[PBEsol] niobium diarsenide (NbAs2) (C2/m), (100) surface plane, 12.2 Å thick film: workfunction = 4.7 eV
[r2SCAN] intermetallic Ni2Cu5 (C2/m), (100) surface plane, 12.3 Å thick film: workfunction = 4.6 eV
[PBE] D0a MoNi3, (100) surface plane, 6.4 Å thick film: workfunction = 4.9 eV
[vdW-DF] 1T-CrTe2 (P-3m1), sheet, 2 layers: workfunction = 5.2 eV
[PBEsol] CaBAs (C2/m), (010) surface plane, 3.6 Å thick film: workfunction = 4.7 eV
[PBEsol] PdPtTe2 (palladium platinum telluride) (C2/m), (001) surface plane, 20.3 Å thick film: workfunction = 4.7 eV
[LDA] ordered W0.5Mo0.5O3 (Amm2), two-dimensional structure, 2 monolayers (remark: doubtful): workfunction = 8.9 eV
[PBE+D3(BJ)] HfVS4 (hafnium vanadium sulfide) (C2/m), two-dimensional structure, 2 monolayers: workfunction = 5.8 eV
[PBEsol] intermetallic Nb2RhGa (Pmmm), (110) surface plane, 4.6 Å thick film: workfunction = 4.7 eV
[WC+SOC] CoSBr (Pmmn), sheet, 1 layer: workfunction = 5.7 eV
[PBE+D3(BJ)] tetragonal FeTe (P4/nmm), sheet, 2 layers: workfunction = 4.3 eV; vs experiment: FeTe (P4/nmm): work function 4.43 eV (film, 10 layers, (001) face, UPS)
[PBE] ZrGeSi (C2/c), (001) surface plane, 6.8 Å thick film: workfunction = 3.6 eV
[r2SCAN] intermetallic Nb5V2 (C2/m), (100) surface plane, 9.3 Å thick film: workfunction = 3.8 eV
[PBE] Ir2ZnSi2 (iridium zinc silicide) (P-3m1), (0001) surface plane, 11.0 Å thick film: workfunction = 5.1 eV
[PBE] β-diniobium nitride, (11-20) surface plane, 7.8 Å thick film: workfunction = 3.5 eV
[r2SCAN] intermetallic CuAl3 (Pm-3m), (111) surface plane, 11.4 Å thick film: workfunction = 4.0 eV